{"compound": "Mn2FePtNi6Pd2", "space_group": "P1", "method": "r2SCAN", "volume per atom [Å^3/atom]": 12}
{"compound": "ordered Mg0.5Hg0.5Se", "space_group": "Cm", "method": "PBEsol", "volume per atom [Å^3/atom]": 27}
{"compound": "Cu2Fe3Al3", "space_group": "Immm", "method": "PBEsol", "volume per atom [Å^3/atom]": 12}
{"compound": "HfZr2ZnP", "space_group": "Cmc21", "method": "GAM", "remark": "doubtful: it relaxed to a cell whose proportions differ from the given one's by over 8%", "volume per atom [Å^3/atom]": 20}
{"compound": "HfPt4S4Se6", "space_group": "Cm", "method": "MACE-MPA-0+D3(BJ) (machine-learned potential)", "volume per atom [Å^3/atom]": 21}
{"compound": "HfS2", "space_group": "Fd-3m", "method": "MACE-MPA-0 (machine-learned potential)", "volume per atom [Å^3/atom]": 23}
{"compound": "CsIBr", "space_group": "Cm", "method": "PET-OMAD-S (machine-learned potential)", "volume per atom [Å^3/atom]": 49}
{"compound": "Pd2GeO6", "space_group": "C2/m", "method": "r²SCAN+D3(BJ)", "volume per atom [Å^3/atom]": 11}
{"compound": "Rh6NiPt", "space_group": "Cmmm", "method": "PBEsol", "remark": "doubtful: it relaxed to a cell whose proportions differ from the given one's by over 8%", "volume per atom [Å^3/atom]": 13}
{"compound": "Ti2As", "space_group": "I4/mmm", "method": "PBEsol", "volume per atom [Å^3/atom]": 15}
{"compound": "Ir2CoZn", "space_group": "R3m", "method": "PBEsol", "volume per atom [Å^3/atom]": 13}
{"compound": "Pd4Ni4SnGe3", "space_group": "Fmm2", "method": "HSE06", "volume per atom [Å^3/atom]": 14}
{"compound": "IrAgAuZn6", "space_group": "Cm", "method": "r2SCAN", "volume per atom [Å^3/atom]": 15}
{"compound": "Cu2HfS3", "space_group": "P21/m", "method": "SevenNet-l3i5 (machine-learned potential)", "volume per atom [Å^3/atom]": 19}
{"compound": "LaYAgZn", "space_group": "F-43m", "method": "PBEsol", "volume per atom [Å^3/atom]": 24}
{"compound": "bct In", "method": "HSE06", "volume per atom [Å^3/atom]": 27, "measured": "volume 26.14 Å³/atom (diffraction)"}
{"compound": "FeRu3Ga2", "space_group": "Amm2", "method": "r2SCAN", "volume per atom [Å^3/atom]": 13}
{"compound": "Pt2GeBi", "space_group": "Pbcm", "method": "r²SCAN+SOC", "volume per atom [Å^3/atom]": 20}
{"compound": "In5AlP6", "space_group": "Pm", "method": "PBEsol", "volume per atom [Å^3/atom]": 24}
{"compound": "K2MnGeF6", "space_group": "R-3", "method": "r2SCAN", "volume per atom [Å^3/atom]": 15}
{"compound": "Sb2OS2", "space_group": "C2/m", "method": "SevenNet-0 (machine-learned potential)", "volume per atom [Å^3/atom]": 24, "measured": "Sb2OS2 (P-1): volume 21.36 Å³/atom (diffraction)"}
{"compound": "BaZnSn2", "space_group": "Cmcm", "method": "r2SCAN", "volume per atom [Å^3/atom]": 29}
{"compound": "BaCu8P4", "space_group": "P-1", "method": "PBEsol", "remark": "doubtful: it relaxed to a cell whose proportions differ from the given one's by over 8%", "volume per atom [Å^3/atom]": 15, "measured": "BaCu8P4 (I4/m): volume 15.49 Å³/atom (diffraction)"}
{"compound": "TiSiGe", "space_group": "Fdd2", "method": "r2SCAN", "volume per atom [Å^3/atom]": 15}
{"compound": "PbSbO2I", "space_group": "Cmcm", "method": "MACE-MPA-0 (machine-learned potential)", "volume per atom [Å^3/atom]": 23}
{"compound": "SnMoSe4", "space_group": "Cm", "method": "r²SCAN+rVV10", "volume per atom [Å^3/atom]": 23}
{"compound": "NbAlC", "space_group": "P4/nmm", "method": "PET-OMAD-S (machine-learned potential)", "volume per atom [Å^3/atom]": 13}
{"compound": "Rb2AuBr4", "space_group": "P4/mmm", "method": "r2SCAN", "volume per atom [Å^3/atom]": 38}
{"compound": "Sc2PtNiZn4", "space_group": "Amm2", "method": "HISS", "volume per atom [Å^3/atom]": 16}
{"compound": "La2PtN2", "space_group": "I4/mmm", "method": "r2SCAN", "volume per atom [Å^3/atom]": 18}
{"compound": "Ta3Nb3B8", "space_group": "P-1", "method": "HSE06", "volume per atom [Å^3/atom]": 10}
{"compound": "Mg4Pb4Te3SSe4", "space_group": "P1", "method": "HSE06", "volume per atom [Å^3/atom]": 27}